TM run on α-N [Pa-3], at 2 GPa finished: theoretical smallest direct gap = 7.131 eV [experiment: N2 (Pa-3): optical gap = 8.5 eV (film, 6 K, VUV absorption)]
hybrid DFT (HSE06) run on La5Nb2O12 [C2/m, #12] (remark: doubtful: it includes the strain energy of another functional's geometry) finished: formation energy = -3.43 eV per atom
LAK run on Zr4S6SeTe [P3m1] finished: density of states within about 0.4 eV of the Fermi level = 0.232 states/eV per atom
MACE-MPA-0 (machine-learned potential) run on BaSn [P6_3/mmc, #194] finished: formation energy = -0.52 eV per atom
HSE06+D3(BJ) run on C4H9NO4Se [Pc], +1.6% biaxial strain in the (001) plane, other dimensions held finished: theoretical band gap = 5.15 eV
DFT (r2SCAN) run on Al3Mo2Cu [P4/mmm, #123], +1% biaxial strain in the (001) plane finished: strain normal to the (001) plane = -0.641 %
DFT (r2SCAN) run on Hf2In2C [R-3m, #166], +3% biaxial strain in the (0001) plane finished: strain normal to the (0001) plane = -1.013 %
r2SCAN+D3(BJ) run on C14H14Cl2N2OZn [P-1, #2], at 3 GPa finished: longest distance from O to its first shell of neighbours = 1.433 Å, change in volume = -14.62 %
SevenNet-l3i5+D3(BJ) (machine-learned potential) run on Ca2NbN3 [C2/c, #15], -2% biaxial strain in the (010) plane finished: volume = 15.1 Å³ per atom
hybrid DFT (HSE06) run on CoSn2Si2 [C2/m, #12] (remark: doubtful: it includes the strain energy of another functional's geometry) finished: formation energy = 0.24 eV per atom
rev-vdW-DF2 run on gamma-CuTi-type TiAg, -0.8% uniaxial strain along [110] finished: theoretical band gap = 0.00 eV
WC+SOC run on HfZrNi2Au [Cmmm, #65], +2% biaxial strain in the (001) plane (remark: doubtful) finished: density of states within about 0.2 eV of the Fermi level = 0.595 states/eV per atom
BEEF-vdW run on SnSb4Se7 [P-3m1] finished: volume = 29.7 Å³ per atom
revTPSS run on BaSrCo2O6 [P4/mmm], started as P4/mmm finished: net magnetic moment = 0.54 μB per atom
DFT (r2SCAN) run on TaNbWMo [F-43m, #216], +1.5% uniaxial strain along [001] finished: density of states within about 0.2 eV of the Fermi level = 0.649 states/eV per atom, mean Fermi velocity = 7.292 10⁵ m/s, energy relative to the unstrained cell = 2.794 meV/atom, uniaxial stress, positive in tension = 3.700 GPa
PET-OMAD-S (machine-learned potential) run on Rb2ZnS2 [Ibam, #72] (remark: without LO-TO splitting) finished: highest zone-center phonon frequency = 297 cm⁻¹
DFT (r2SCAN) run on ScTi3N4 [P6_3/mmc, #194], on the lattice of YTi3N4 finished: elastic constant C33 = 450.4 GPa, elastic constant C44 = 133.0 GPa, Poisson's ratio (Hill average) = 0.205, longitudinal speed of sound in a polycrystal = 9.227 km/s, transverse speed of sound in a polycrystal = 5.620 km/s, elastic Debye temperature = 843.8 K
PET-MAD-S 1.6 (machine-learned potential) run on Ba2LaNbO6 [C2/m], +3% uniaxial strain along [010], other dimensions held finished: energy relative to the unstrained cell = 8.217 meV/atom, uniaxial stress, positive in tension = 5.279 GPa
optB88-vdW run on AgAuZnSiS4 [I-4], +1% biaxial strain in the (001) plane finished: theoretical smallest direct gap = 0.951 eV
DFT (r2SCAN) run on PdNiInSb [P4mm, #99] finished: density = 9.223 g/cm³, mean distance to the nearest neighbour = 2.598 Å, lattice constant a = 3.679 Å, lattice constant c = 5.342 Å, mean distance from the Sb site to its 6 nearest neighbours = 2.720 Å
WC run on lead iodide, two-dimensional crystal, +1% biaxial strain in its plane finished: hole mass (harmonic mean over directions) = 1.207 m_e, energy relative to the unstrained cell = 0.670 meV/atom, mean in-plane stress, positive in tension = 0.180 N/m
PET-MAD-S 1.6 (machine-learned potential) run on Cu2Au3Sn [Cmmm, #65] finished: formation energy = 0.03 eV per atom
DFT (PBEsol) run on CoNiSi2 [P2_1, #4] finished: volume = 10.8 Å³ per atom
rVV10 run on InSc3STe5 [Cm, #8] finished: shear modulus (Hill average) = 16.24 GPa, Young's modulus (Hill average) = 40.93 GPa, Poisson's ratio (Hill average) = 0.261